{"compound": "VMoAs2", "space_group": "P-3m1", "method": "HSE", "theoretical bandgap [eV]": 0.0}
{"compound": "BiNbO4 (bismuth niobate)", "space_group": "C2/c", "method": "SCAN", "theoretical bandgap [eV]": 2.9, "measured": "BiNbO4 (phase not stated): band gap = 3.5 eV"}
{"compound": "CaCo2O6", "space_group": "P-31m", "system": "+0.75% uniaxial strain along [11-20]", "method": "HSE12s", "remark": "doubtful: the run may have ended in a false, metastable or unconverged electronic or spin state", "theoretical bandgap [eV]": 0.5}
{"compound": "LaGeAl", "space_group": "P6_3/mmc", "method": "HSE", "theoretical bandgap [eV]": 0.0, "measured": "LaGeAl (body-centred tetragonal, LaPtSi type, I41md): band gap = 0 eV (metallic, no gap)"}
{"compound": "In2Ga2NSb3", "space_group": "P3m1", "system": "+3.6% shear strain between [11-20] and [0001]", "method": "HSE", "theoretical bandgap [eV]": 0.0}
{"compound": "GeAsSe", "space_group": "Pnna", "method": "DD-r²SCANH", "theoretical bandgap [eV]": 2.3}
{"compound": "fluorite calcium fluoride", "method": "LDA", "theoretical bandgap [eV]": 7.4, "measured": "band gap = 12.0 eV (approximate value)"}
{"compound": "CaMn2NAs", "space_group": "Cmcm", "method": "WC", "theoretical bandgap [eV]": 0.0}
{"compound": "Ta2NbNi", "space_group": "P4/mmm", "method": "r²SCAN", "theoretical bandgap [eV]": 0.0}
{"compound": "CaTi2Au3", "space_group": "P4/mmm", "method": "GGA-PBEsol", "theoretical bandgap [eV]": 0.0}
{"compound": "MgSc2Al", "space_group": "Fm-3m", "system": "lattice parameters set to MgY2Al values", "method": "HSE", "theoretical bandgap [eV]": 0.0}
{"compound": "Ba2Sb2O7", "space_group": "Imma", "system": "lattice parameters set to Sr2Sb2O7 values", "method": "DD-RSH-CAM", "theoretical bandgap [eV]": 5.1}
{"compound": "Pd4Te3Se5", "space_group": "P3m1", "method": "HSE", "theoretical bandgap [eV]": 0.0}
{"compound": "Rb3BAs2", "space_group": "C2/c", "system": "at 1.5 GPa", "method": "GGA-PBEsol", "theoretical bandgap [eV]": 1.6}
{"compound": "In5GaSb5As", "space_group": "P3m1", "method": "LDA", "theoretical bandgap [eV]": 0.0}
{"compound": "BeCuF4", "space_group": "P2_1/c", "method": "AM05+SOC", "theoretical bandgap [eV]": 0.4}
{"compound": "Hg2Zn3Se4Te", "space_group": "R3m", "system": "at 2 GPa", "method": "HSE", "theoretical bandgap [eV]": 0.7}
{"compound": "Al4Ge", "space_group": "I4/m", "method": "HSE", "theoretical bandgap [eV]": 0.0}
{"compound": "L12 VPt3", "method": "HSE", "theoretical bandgap [eV]": 0.0}
{"compound": "molybdite (molybdenum trioxide)", "method": "DSH", "theoretical bandgap [eV]": 4.1, "measured": "band gap = 3.2 eV (orthorhombic alpha-MoO3)"}
{"compound": "Zr2GeSiO8", "space_group": "C2/m", "method": "GGA-PBEsol", "theoretical bandgap [eV]": 1.3}
{"compound": "Ba3SrGe2S8", "space_group": "Pm", "method": "WC", "theoretical bandgap [eV]": 2.1}
{"compound": "Ti3Au2In", "space_group": "P4/mmm", "method": "HSE", "theoretical bandgap [eV]": 0.0}
{"compound": "SnHgS2", "space_group": "C2", "method": "r²SCAN", "remark": "doubtful: it relaxed to a cell whose proportions differ from the given one's by over 8%", "theoretical bandgap [eV]": 0.8}
{"compound": "layered antiperovskite Li7O2Br3", "space_group": "I4/mmm", "method": "WC", "theoretical bandgap [eV]": 4.4}
{"compound": "HfO2 (hafnium oxide)", "space_group": "Pmn2_1", "method": "HISS+SOC", "theoretical bandgap [eV]": 6.3, "measured": "HfO2 (phase not stated): band gap = 5.8 eV"}
{"compound": "MgSc2Pd3", "space_group": "P4/mmm", "method": "HSE", "theoretical bandgap [eV]": 0.0}
{"compound": "NiCo", "space_group": "Fddd", "method": "LDA", "theoretical bandgap [eV]": 0.0}
{"compound": "VPd2Al", "space_group": "Fm-3m", "method": "HSE", "remark": "not the ground state", "theoretical bandgap [eV]": 0.0}
{"compound": "Cd4Se2STe", "space_group": "Pm", "method": "LDA", "theoretical bandgap [eV]": 0.2}
{"compound": "GaAl2NP2", "space_group": "Imm2", "system": "at 1.5 GPa", "method": "HSE", "theoretical bandgap [eV]": 1.4}
{"compound": "Ge2S3Te", "space_group": "Pmn2_1", "method": "r²SCAN+rVV10", "theoretical bandgap [eV]": 0.0}